r²SCANh run on WSb2O6 (P-1) finished: ΔHf = -1.80 eV atom⁻¹
r²SCAN+U run on Ac2MnVO6 (C2/m) finished: ΔHf = -3.13 eV atom⁻¹
r2SCAN meta-GGA run on rubidium dihydrogen orthophosphate (P21) finished: ΔHf = -1.95 eV atom⁻¹ [lab value: RbH2PO4 (I-42d): formation enthalpy -1562.9 kJ/mol, or -2.0248 eV/atom (298 K)]
r2SCAN meta-GGA run on KNb(BO3)2 (R-3m) finished: ΔHf = -2.68 eV atom⁻¹
r2SCAN meta-GGA run on NaNiAsO4 (R-3) finished: ΔHf = -1.55 eV atom⁻¹
r²SCAN+U run on Co3(P2O7)2 (P21/c) finished: ΔHf = -2.03 eV atom⁻¹
r²SCAN+rVV10 run on rubidium lithium iron arsenide Rb2LiFeAs2 (P-4m2) finished: ΔHf = -0.50 eV atom⁻¹
DFT (PBE) run on LaPt2Al3 (P6/mmm) finished: ΔHf = -0.97 eV atom⁻¹
HSE06 hybrid DFT run on CuAlSe2 (Pmc21) finished: ΔHf = -0.80 eV atom⁻¹
HSE06 hybrid DFT run on KYS2 (R3m) finished: ΔHf = -2.06 eV atom⁻¹
HSE06 hybrid DFT run on elpasolite Cs2LiLaBr6 (Fm-3m) finished: ΔHf = -2.03 eV atom⁻¹
r2SCAN meta-GGA run on VMn2B3 (C2/c) finished: ΔHf = -0.56 eV atom⁻¹
DFT (PBE) run on epsilon-niobium(III) nitride (P63/mmc) finished: ΔHf = -1.13 eV atom⁻¹ [lab value: NbN (phase not stated): formation enthalpy -236.4 kJ/mol (298.15 K)]
r2SCAN meta-GGA run on lutetium hafnium cobalt boride LuHfCo6B4 (P6/mmm) finished: ΔHf = -0.46 eV atom⁻¹
r2SCAN meta-GGA run on chromium osmium oxide CrOsO4 (Cmmm) finished: ΔHf = -1.67 eV atom⁻¹
r2SCAN meta-GGA run on CaMg3Cd2P4 (P-3m1) finished: ΔHf = -0.76 eV atom⁻¹
HSE06 hybrid DFT run on Sc4N2S3 (Pnnm) finished: ΔHf = -1.99 eV atom⁻¹
r2SCAN meta-GGA run on Pb2ZnTeO6 (Fm-3m) finished: ΔHf = -1.29 eV atom⁻¹
DFT (PBE) run on NiAs-type TiSb (P63/mmc) finished: ΔHf = -0.47 eV atom⁻¹ [lab value: formation enthalpy -126.6 kJ/mol (powder, 298 K, high-temperature direct synthesis calorimetry)]
r2SCAN meta-GGA run on Ba4Sr2Ta2O11 (Cm) finished: ΔHf = -3.17 eV atom⁻¹
r2SCAN meta-GGA run on strontium carbonate (P41212) finished: ΔHf = -2.40 eV atom⁻¹ [lab value: SrCO3 (Pnma): formation enthalpy -1218.4 kJ/mol (298 K)]
r²SCAN+rVV10 run on CoZrSe2I2 (P-3m1) finished: ΔHf = -0.89 eV atom⁻¹
r²SCAN+rVV10 run on CsBrF (I4/mmm) finished: ΔHf = -2.00 eV atom⁻¹
DFT (PBE) run on rubidium ytterbium iodide RbYbI3 (Pnma) finished: ΔHf = -1.52 eV atom⁻¹